DFT results

Within DFT (PBEsol), a (1 0 0) slab of BaLaNiRuO6 [I-4] (5.5 Å thick film) is found to have a surface energy per unit area of 1.0 J m⁻². Within HSE06 hybrid DFT, Ni5Al3 [Cmmm] (remark: doubtful: it includes the strain energy of another functional's geometry) is found to have an E_f of -0.6 eV per atom. MgO [P6_3mc] was studied in DFT (PBEsol), where its volume per atom equals 12 Å³ per atom. In experiments on MgO (Fm-3m), the volume is 9.34 Å³/atom (diffraction). ZrNbMoIr [F-43m] was studied in HLE17, where its density of states within about 0.4 eV of the Fermi energy equals 0.648 states/eV per atom. Within r2SCAN meta-GGA, a (1 0 0) slab of V3Mo8 [C2/m] (14.1 Å thick film) is found to have a calculated band gap Eg of 0.0 eV. A (1 0 0) slab of YZnSn2 [P4/nmm] (6.5 Å thick film) was studied in HSE06 hybrid DFT, where its WF equals 4.2 eV. Zr2FePtAs2 [I-42d] was studied in DFT (PBEsol), where its hole conductivity effective mass (directional harmonic mean) equals 1.072 m₀. A (1 1 0) slab of SrCa2Ga [P4/mmm] (10.6 Å thick film) was studied in HSE06 hybrid DFT, where its calculated band gap Eg equals 0.0 eV. RhPt4 [R-3m] was studied in PBEsol+DMFT, where its largest persistent d-electron local moment in the paramagnet equals 0.275 Bohr magnetons, its max. d-shell μ_inst equals 1.314 Bohr magnetons and its quasiparticle mass enhancement equals 1.090. Pb substituting for In in InSn3 [I4/mmm] (1 in 8) was studied in MACE-MPA-0 (machine-learned potential) (remark: doubtful: it relaxed to a cell whose proportions differ from the given one's by over 8%), where its ΔE_sub equals 0.0 eV. A (1 1 0) slab of CoNi2B [Cmcm] (12.9 Å thick film) was studied in HSE06 hybrid DFT (remark: doubtful: it includes the strain energy of another functional's geometry), where its surface energy per unit area equals 2.4 J m⁻². Within DFT (PBEsol), PdAsN [P2_13] is found to have a volume per atom of 13 Å³ per atom.